Formula, Space group, System, Method, Result, experiment
MoSe2, P-6m2, -, HSE06, calculated least direct gap 1.90 eV; calculated band gap with spin-orbit coupling 1.77 eV, "MoSe2 (P-6m2): optical gap 1.56 eV (film, 1 layer, micro-photoluminescence peak); MoSe2 (P63/mmc): smallest direct gap 1.54 eV (spectroscopic ellipsometry)"
NiPO4, Pnma, -, r2SCAN+U, log moment slope with log volume 1.67; hydrostatic bulk modulus 66.5 GPa, -
Sr2Pt2Ga3Sn, Cm, -, r²SCAN, width of hyperbolic range 0.00 eV; mean interband ε2 from 800 to 2500 nm 32, -
Zr5VAu2, P-4m2, -, r²SCAN, calculated band gap with spin-orbit coupling 0.00 eV, -
Mg2Ru2Ga, P4/mbm, -, r²SCAN, interband ε2 (3 eV) 11; interband ε2 (5 eV) 9.3, -
Ba3SrIn, Pmma, -, r²SCAN, mean Bader charge (Ba) 0.78 e; mean Bader charge (Sr) -0.43 e; mean Bader charge (In) -1.91 e, -
TiRuRhPt, Pmmm, recoil-free γ-ray resonance absorption by ruthenium-99, r²SCAN, isomer shift against Ru metal (Ru) -0.13 mm/s; quadrupole coupling (Ru) -0.18 mm/s; field gradient Vzz (Ru) -2.34 ×10²¹ V/m²; field gradient's asymmetry (Ru) 0.92, -
TiNbNi, Fddd, -, r²SCAN, net magnetic moment 0.1 μB/atom, -